DFT results

lead chloride (PbCl2) (space group Fm-3m) by PW91 → computed direct band gap 3.982 eV; vs experiment: PbCl2 (Pnma): band gap = 4.86 eV (probably a direct gap, at an unstated temperature, from optical spectra, on microcrystals embedded in NaCl)
AsSbSTe2, atomically thin sheet, -1.5% biaxial strain in its plane by HSE06@PBE → computed band gap 1.56 eV